Computed values

1. NiCu in No. 123, 3:3 superlattice: MEAM (force field) atomic volume 11 Å3/atom
2. WS2, atomically thin sheet: LDA computed lowest direct bandgap 1.994 eV
3. NbHfO4 in No. 4: MACE-MPA-0 (machine-learned potential) Θ_D (elastic) 425.6 K
4. TiHfSi2C4 in No. 156, 1:1 superlattice: PBEsol direction-averaged hole mass m_h (harmonic mean) 1.973 m_e
5. SrH2 in No. 225: PBE atomic volume 17 Å3/atom [measured: SrH2 (Pnma): volume 14.93 Å³/atom (293 K, diffraction)]
6. infinite-layer FeCaO2 in No. 123: PBEsol atomic volume 11 Å3/atom [measured: volume 12.69 Å³/atom (diffraction)]
7. PbSnSeTe in P4/mmm: PBEsol atomic volume 30 Å3/atom
8. ZrSSe, sheet, two layers, turned 180°, S over Zr: LDA computed lowest direct bandgap 1.026 eV
9. cubic BaZrO3 in Pm-3m: PBE conduction-band effective mass 0.50 m_e
10. RbNaH2O2 in Pm: MACE-MPA-0 (machine-learned potential) bulk modulus B 13 GPa
11. Y2Ir2MgAl in Pmma, 1 + 1 superlattice: PBEsol density 9.152 g/cm3, nearest-neighbor distance averaged over all atoms 2.755 angstrom, lattice constant a 5.389 angstrom, b 5.703 angstrom, lattice constant c 7.245 angstrom, mean bond length at the Al site for 6-fold coordination 2.645 angstrom
12. Al2SbAs in No. 115, 1:1 superlattice: PBE+D3(BJ) computed bandgap 0.7 eV
13. Cu6GaSn in P-3m1, 2 + 2 superlattice: SevenNet-0 (machine-learned potential) G_Hill 23.54 GPa, Hill-averaged Young's modulus 66.18 GPa
14. wurtzite MgSe in P63mc: PBEsol density 3.279 g/cm3, nearest-neighbor distance averaged over all atoms 2.569 angstrom, lattice constant a 4.220 angstrom, lattice constant c 6.783 angstrom, mean bond length at the Mg site for 4-fold coordination 2.571 angstrom [measured: a = 4.145, c = 6.723 Å (hexagonal); MgSe (rock salt, Fm-3m): density 4.2 g/cm³]
15. SnPdCu2 in No. 31: r2SCAN density of states within about 0.4 eV of the Fermi energy 0.327 states/eV per atom
16. Bi2SeTe2, sheet, two layers, parallel, Te over Te: PBE+D3(BJ) (remark: doubtful) electron affinity χ 5.0 eV